We ran a Pourbaix diagram (r2SCAN+rVV10, with tabulated energies of ions and oxides) on Pb2(SO4)F2 (lead fluoride sulfate) (C2/c, no. 15) and found that its max. atomic fraction in aqueous or gaseous species (O and H not counted, pH = 5 to 9, E = 0.6 to 1 V) is 100 %, its volume of O-bearing solid decomposition products relative to the original material where it is least stable (pH 5 to 9, 0.6 to 1 V) is 0.0, its worst-case driving force for decomposition in water (5 ≤ pH ≤ 9, 0.6 to 1 V) is 0.07 eV/atom and its log₁₀ S_max (solubility S in mol kg⁻¹, pH 5 to 9, E = 0.6 to 1 V) is -2.1.